DFT results

| crystal | symmetry | system | expt. | method | remark | result |
|---|---|---|---|---|---|---|
| CdCl2 | - | sheet | - | HSEsol | - | calculated widest gap near the Fermi level 5.190 eV; calculated gap between filled and empty levels 5.190 eV |
| TiTaC2 | R-3m, #166 | substitutional nitrogen on the carbon site, 1 in 14 | - | DFT-r2SCAN | - | substitution energy -1.37 eV |
| (100)-oriented Ga2BAsSb2 surface | Imm2, #44 | 7.9 Å film | - | DFT-PBEsol | - | surface energy 0.48 J/m2 |
| (001)-oriented palladium ditelluride surface | Pa-3, #205 | 6.6 Å film | - | DFT-PBEsol | - | mean distance to the nearest neighbour 2.679 Å; distance between the film's outermost nuclei 5.074 Å; shortest distance between two atoms 2.677 Å |
| Ga3As2Sb | P3m1, #156 | neutral arsenic-on-antimony antisite defect (site 2 of 2), 36-atom cell, from the pure elements | - | SevenNet-0+D3(BJ) (machine-learned potential) | - | formation energy -0.54 eV |
| Zr4AlPb | P-6m2, #187 | - | - | DFT-PBEsol | - | density of states within about 0.2 eV of the Fermi level 0.830 states/eV per atom |
| W2Se3Te | P3m1, #156 | neutral selenium vacancy (site 1 of 3), 24-atom cell, from the pure elements | - | rev-vdW-DF2 | - | formation energy 3.36 eV |
| (10-11)-oriented A-lanthanum(III) oxide surface | - | 8.9 Å film | bulk La2O3 (P-3m1): band gap 5.4 eV (single crystal, optical absorption edge) | HSE06@PBE | - | calculated band gap 2.49 eV |
| (110)-oriented Mg3ZnO4 surface | P4/mmm, #123 | 8.5 Å film | - | PBE+D3(BJ) | - | electron affinity 2.43 eV |
| (110)-oriented TiSnSe4 surface | Imma, #74 | 5.3 Å film | - | DFT-PBE | - | ionization energy 5.62 eV |
| magnesium germanium nitride | R-3m, #166 | - | - | PBE+D3 | doubtful: it includes the strain energy of another functional's geometry | formation energy -0.43 eV/atom |
| Hg2TeSe | P-4m2, #115 | - | - | DFT (LDA) | - | highest zone-centre vibration of the computed cell 182.3 cm⁻¹; energy of mixing from HgSe and HgTe in the F-43m structure 10.38 meV/atom |